Simulation summary

1. CuMg2InS4 (space group I-42m): HSEsol calculated band gap Eg 2.45 eV
2. Sr2YTaO6 (space group I4/m, #87): HSE06 calculated band gap Eg 5.46 eV [experimental value: Sr2YTaO6 (P21/c): optical gap = 4.7 eV (at room temperature, from the onset of optical absorption)]
3. spinel ZnGa2O4 (space group Fd-3m, #227): PBEsol calculated band gap Eg 2.50 eV
4. Na2HgSiTe4 (space group I-42m, #121): HSE06 calculated band gap Eg 0.95 eV
5. Y6UO12 (space group R-3, #148): DD-RSH-CAM with spin-orbit coupling calculated band gap Eg 5.27 eV
6. CaCN2 (space group R-3m, #166): r2SCANh calculated band gap Eg 4.67 eV
7. Hf3SiO8 (space group P-43m): HSE06 calculated band gap Eg 6.03 eV
8. RuTa2O7F (space group Cmmm, #65): HSE06 calculated band gap Eg 1.84 eV
9. Pb2O(SO4) (space group C2/m, #12): r²SCAN calculated band gap Eg 3.61 eV
10. TbAgPd6O8 (space group Pm-3, #200): HSE06 (remark: 4f levels left out) calculated band gap Eg 0.49 eV
11. Rb2HgGeTe4 (space group I-42m, #121): HSE06 calculated band gap Eg 1.07 eV
12. GaSbS3 (space group Cmc21): HSE06+D3 calculated band gap Eg 1.42 eV
13. Mg2Pd3In3 (space group P63/mcm, #193): r²SCAN calculated band gap Eg 0.00 eV
14. Ca2GeO4 (space group Cmcm, #63): r2SCAN0 calculated band gap Eg 6.39 eV
15. Ca2P2Se6 (space group P21/c, #14): HSE06 calculated band gap Eg 3.20 eV
16. BaSi6ON8 (space group Imm2, #44): HSE06 calculated band gap Eg 5.62 eV
17. Sr3Lu4O9 (space group R32, #155): HSE06 calculated band gap Eg 4.73 eV
18. Rb2AuI4 (space group Cmmm): HSE06 calculated band gap Eg 0.62 eV
19. Ba3Hf2O7 (space group I4/mmm, #139): DD-r2SCANH with spin-orbit coupling calculated band gap Eg 6.14 eV
20. MnV2O5 (space group Cmcm, #63): r2SCAN+U calculated band gap Eg 2.03 eV
21. grumiplucite (Bi2HgS4) (space group C2/m): HSE06 calculated band gap Eg 1.70 eV [experimental value: band gap = 1.41 eV (powder, diffuse reflectance)]
22. Sr2NI (space group R-3m, #166): HSE06 calculated band gap Eg 2.84 eV
23. Cd2Ge2As3P (space group C2, #5): DD-r2SCANH with spin-orbit coupling calculated band gap Eg 0.75 eV
24. CuInTeS (space group I212121): HSE06 calculated band gap Eg 0.81 eV
25. InAl2N3 (space group Cmc21, #36): r2SCANh calculated band gap Eg 2.69 eV
26. CdSn3Nb2O9 (space group Cm, #8): G0W0 with spin-orbit coupling calculated band gap Eg 3.52 eV
27. Zn4OSe3 (space group P-43m, #215): DD-RSH-CAM with spin-orbit coupling calculated band gap Eg 1.72 eV
28. Cu2ZnSiTe2Se2 (space group C2, #5): r²SCAN calculated band gap Eg 0.72 eV
29. Cu2Al2Se3S (space group C2, #5): HSE06 calculated band gap Eg 2.46 eV
30. Cu5Zn2Ge (space group I4/mmm, #139): revTPSS calculated band gap Eg 0.00 eV
31. tetragonal PrVO4 (space group I41/amd, #141): HSE06 (remark: 4f levels left out) calculated band gap Eg 4.53 eV [experimental value: band gap = 3.06 eV (optical absorption)]
32. Pd2Zn (space group Pnma, #62): r²SCAN calculated band gap Eg 0.00 eV